InO6RbZr2 (I-42m, No. 121), P = 2 GPa; revPBE; computed E_gap 1.57 eV
GeO8SiZr2 (I-4, No. 82), -2.4% [110] uniaxial strain; HSE06@PBE; computed E_gap 6.03 eV
AlC2Ga2 (I4/mmm, No. 139); DFT (LDA); computed E_gap 0.00 eV
CoCu2Ga (P4mm); DFT-PBEsol; computed E_gap 0.00 eV
Al5InN5Sb (P3m1, No. 156); DFT-PBEsol; computed E_gap 0.00 eV
Al2GaN4Y (P3m1, No. 156), -1% [0001] uniaxial strain; GW (G₀W₀@PBE); computed E_gap 3.05 eV
corundum-type Ga2O3, -1.2% [11-20] uniaxial strain; HSE06@PBE; computed E_gap 4.45 eV [measured: unstrained Ga2O3 (α, corundum, R-3c): band gap 5.1 eV]
luzonite-type As4GaIn3 (P-43m, No. 215); hybrid DFT (HSE06); computed E_gap 0.49 eV [measured: In0.75Ga0.25As (alloy, F-43m): band gap 0.57 eV (12 K, band-to-band photoluminescence peak)]
AsGaPSb (R3m, No. 160); DFT-PBEsol; computed E_gap 0.00 eV
Al5Ta3W2 (P4/mmm, No. 123); DFT-PBEsol; computed E_gap 0.00 eV
CPb2Si (P-6m2, No. 187); MS2; computed E_gap 0.00 eV
CdMgO8Si2Zn2 (C2, No. 5), (010) in-plane biaxial strain of -1%; SCAN; computed E_gap 3.11 eV